First-principles data

Calculations on WS₃ (space group #191) with PBE yield a C33 of 204.2 GPa, a C44 of 20.11 GPa, an isotropic Poisson ratio (VRH) of 0.264, a longitudinal sound velocity vl (polycrystalline) of 5.589 km s⁻¹, a S-wave velocity of the polycrystalline material of 3.165 km s⁻¹ and a Debye characteristic temperature from elastic data of 345.5 K.
With PET-OMat-S (machine-learned potential), we obtain for RuV₂NbO₈ (space group #8) a lowest optical-branch frequency at the BZ center (negative for an imaginary mode) of 115.2 cm^-1.
With r2SCAN, we obtain for h-WO₃ (space group #191) a density ρ of 6.387 g/cm3, an average nearest-neighbor distance of 1.906 angstrom and a lattice constant c of 3.808 angstrom. In the lab, WO3 (P6/mmm) shows a = 7.298, c = 3.899 Å (diffraction). In the lab, WO3 (monoclinic, P21/c) shows a density of 7.2 g/cm³.
With r2SCAN, we obtain for Sr₂HfRuO₆ (space group #12) an average volume per atom of 12.9 Å^3/atom.
Calculations on InGa2Al5N8 (space group P-42m) with PBE yield a formation energy from the elements of -0.95 eV per atom.
With PBE+D3, we obtain for Mg₂PbPBr₃ (space group #123) a formation energy from the elements of -0.95 eV per atom.
With MACE-MPA-0 (machine-learned potential), we obtain for BaSrHfNbO₆ (space group #119) an average volume per atom of 14.3 Å^3/atom.
Calculations on BrF3 (space group Cmc21) with SCAN yield an electron effective mass m* of 1.42 m_0.
Calculations on W₂TeO₉ (space group #65) with HSE06@PBE yield a theoretical electronic band gap of 2.25 eV.
With GW (G₀W₀@PBE), we obtain for HfO2 (space group P42/nmc) a theoretical electronic band gap of 6.17 eV. Experiment gives HfO2 (amorphous) a band gap of 5.7 eV (electron energy loss spectroscopy).
Calculations on SnSi7 (space group Pm) (-1% biaxial strain in the (001) plane) with PBE yield an average volume per atom of 21.8 Å^3/atom.
With SCAN, we obtain for TaMoSe₂Te₂ (space group #187) (remark: doubtful: it includes the strain energy of another functional's geometry) a formation energy from the elements of -0.42 eV per atom.
Calculations on rutile GeO2 (space group P42/mnm) with PBE (remark: doubtful) yield a relative total energy (P3221 phase taken as zero) of -31.98 meV atom⁻¹.
Calculations on ScIn₂AlO₆ (space group #146) (lattice fixed to that of ScGa₂AlO₆) with PBE (remark: doubtful) yield a direction-averaged hole mass mh (harmonic mean) of 1.296 m_0.
With PBE, we obtain for SiGe (space group P21/m) (-2.4% biaxial strain in the (001) plane) a lowest optical-branch frequency at the BZ center (negative for an imaginary mode) of 74.74 cm^-1.
With PW91, we obtain for zincblende SiC a static dielectric constant ε0 of 10.3. In the lab, it shows a static permittivity of 9.7 (3C, 298 K).